Q: What does GGA-PBE give for ordered Ga0.75In0.25As (No. 8)?
A: The mean As-site bond distance (CN = 4) is 2.538 Å.

Task: estimate the HSE06+D3(BJ) result for YSiGeNbO8 (I-4m2).
Answer: calculated band gap 4.64 eV

Q: What does LDA give for TaSSe (P-6m2)?
A: The mean density of states in a window of roughly ±0.2 eV centred on E_F is 0.787 states/eV per atom.

Q: What does LDA (VWN) give for Hf2CN (No. 123)?
A: The calculated band gap is 0.00 eV.

Task: estimate the GGA-PBE result for SrHfCO (R3m) (-1.6% biaxial strain in the (0001) plane).
Answer: total energy per atom referenced to zero strain 7.582 meV/atom and average of the two in-plane principal stresses (tension taken as positive) -5.007 GPa

Q: What does PET-OMat-S (machine-learned potential) give for ScRe2SiC (Cmcm)?
A: The formation energy is -0.35 eV/atom.

Task: estimate the HSE06@PBE result for antifluorite Na2S (Fm-3m).
Answer: calculated E_g^dir 3.387 eV

Q: What does WC give for NaWOH3 (No. 2)?
A: The mean atomic volume is 10.4 Å³ per atom.

Measurements on unstrained TiO2 (anatase, I41/amd) find a hole mass of 0.8 m_e (298 K).
Q: What does GGA-PBE give for TiO2-II (Pbcn) (+1.5% biaxial strain in the (100) plane, other dimensions held)?
A: The harmonic mean of the directional hole effective masses is 1.530 m₀, the total energy per atom referenced to zero strain is 5.853 meV/atom and the average of the two in-plane principal stresses (tension taken as positive) is 6.232 GPa.

Task: estimate the GGA-PBE result for NbSiC2 (P3m1).
Answer: mean density of states in a window of roughly ±0.4 eV centred on E_F 0.245 states/eV per atom

Q: What does r²SCAN give for Al2NP (No. 156) (+1% isotropic strain within the (0001) plane) (remark: without LO-TO splitting)?
A: The highest optical phonon frequency at Γ is 664 1/cm.

Measurements on SiO2 (amorphous) find an electron mass of 0.5 m_e (film, tunnelling effective mass, thermally grown thin oxide, Fowler-Nordheim tunnelling).
Task: estimate the GLLB-SC result for silica (SiO2) (No. 15) ([010] axis strained uniaxially by -4.5%).
Answer: effective mass of electrons 0.57 m₀

Q: What does LDA give for wolframite-type GaTaO4 (P2/c)?
A: The calculated E_g^dir is 3.531 eV.

Task: estimate the PW91 result for KBaI3 (No. 127).
Answer: Hill-averaged shear modulus G_H 3.40 GPa, E_VRH 9.37 GPa, elastic tensor component C11 15.84 GPa, elastic tensor component C12 14.77 GPa and elastic tensor component C13 4.78 GPa

When ScBO3 (R-3c) is measured, the volume is 9.93 Å³/atom (diffraction).
Q: What does GGA-PBEsol give for calcite-type scandium borate?
A: The mean atomic volume is 9.9 Å³ per atom.

Task: estimate the PBEsol+D3(BJ) result for ordered Sn0.5Ge0.5O2 (No. 65) (-1% isotropic strain within the (001) plane).
Answer: total energy per atom referenced to zero strain 2.153 meV/atom and average of the two in-plane principal stresses (tension taken as positive) -3.212 GPa

Q: What does GGA-PBEsol give for In4As3Sb (Amm2)?
A: The E − E(I-42m ordering) is 7.373 meV/atom.

Q: What does GGA-PBE give for PbLa2TiO6 (No. 155) (pressure: 6 GPa)?
A: The harmonic mean of the directional hole effective masses is 2.148 m₀.

Task: estimate the GGA-PBEsol result for Mg2AgCd (No. 225) ([111] axis strained uniaxially by -2%).
Answer: calculated band gap 0.00 eV

Task: estimate the HSEsol result for PbMgSSe (No. 156).
Answer: calculated band gap 1.55 eV

Q: What does GGA-PBEsol give for NbCo (No. 221)?
A: The bulk modulus is 207 GPa.

Q: What does r²SCAN give for SrIn (No. 221) (remark: doubtful)?
A: The mean nearest-neighbour distance is 3.518 Å and the mean In-site bond distance (CN = 8) is 3.518 Å.

Task: estimate the GGA-PBE result for Mn2FeNi3 (Pmmm) (-3% uniaxial strain along [100], other dimensions held).
Answer: magnetization M 1.01 Bohr magnetons per atom

Q: What does LDA give for vanadium diselenide (VSe2) (No. 164) (+2.25% isotropic strain within the (0001) plane)?
A: The calculated band gap is 0.00 eV.